Calculated properties

formula  symmetry  functional  volume [Å³ per atom]  lab value
Rh2O3(II)-type diindium trioxide  -  SCAN  12.3  In2O3 (R-3c): volume 12.61 Å³/atom (diffraction)
Ca3MgSi2  No. 224  GGA-PBE  28.7  -
CsCdIBr2  No. 123  MACE-MPA-0 (machine-learned potential)  38.9  -
CrB (chromium monoboride)  No. 63  PET-OMat-S (machine-learned potential)  8.3  volume 8.55 Å³/atom (diffraction)
Al2TaNbO8  P2  GGA-PBEsol  10.0  -
HfGeZrTiO8  No. 6  GGA-PBEsol  11.3  -
InGa5N6  No. 157  PET-OMat-S (machine-learned potential)  12.4  -
perovskite KZnF3  Pm-3m  DFT-LDA  12.7  volume 13.29 Å³/atom (diffraction)
MnNiCo2Pd12  No. 139  SevenNet-l3i5 (machine-learned potential)  14.7  -
Ni2MnGa  I4/mmm  GGA-PBEsol  11.6  -
Al5InAs6  P31m  GGA-PBEsol  23.7  -
cubic CsPbCl3  Pm-3m  GGA-PBEsol  35.3  volume 35.22 Å³/atom (diffraction)
Fe2PtPd  Pmmm  EAM (force field)  13.0  -
Cs2Na2SiO4  No. 2  GGA-PBE  19.1  -
K2AgInBr6  No. 225  r²SCAN  32.7  -
Mg2Zn3O5  No. 12  MACE-MPA-0+D3(BJ) (machine-learned potential)  9.7  -
Li2CPN  Fmm2  GGA-PBEsol  17.8  -
HfTiN2BrCl  Pm  SevenNet-0+D3(BJ) (machine-learned potential)  18.6  -
NiAs-type chromium(II) telluride  -  GGA-PBEsol  21.3  volume 21.31 Å³/atom (diffraction)
LiMoC2  R-3m  PET-OMat-S (machine-learned potential)  10.6  -
Na2LiTlTe3  No. 123  GGA-PBEsol  32.9  -
alpha-lithium metagallate  -  revPBE  9.4  LiGaO2 (Pna21): volume 10.75 Å³/atom (diffraction)
CdSnGe2O7  C2  GGA-PBEsol  13.0  -
BaAl4  No. 139  MACE-MPA-0 (machine-learned potential)  23.7  -
hcp elemental gadolinium  No. 194  MACE-MPA-0 (machine-learned potential)  33.0  volume 33.10 Å³/atom (diffraction)
CSi3  No. 115  PET-OMAD-S (machine-learned potential)  14.6  -
Al2AsP  P-4m2  PET-OMAD-S+D3(BJ) (machine-learned potential)  21.1  -
SnGeO4  Pmn21  rigid-ion Morse (force field)  10.6  -
SrPbHfTiO6  No. 25  SevenNet-l3i5 (machine-learned potential)  13.6  -
NbCl4 (niobium(IV) chloride)  No. 12  PET-MAD-S 1.6+D3(BJ) (machine-learned potential)  24.5  volume 24.57 Å³/atom (diffraction)
MgSnO3 (magnesium metastannate)  No. 12  GGA-PBE  12.3  -
InGaS2  P-3m1  r²SCAN+rVV10  23.9  -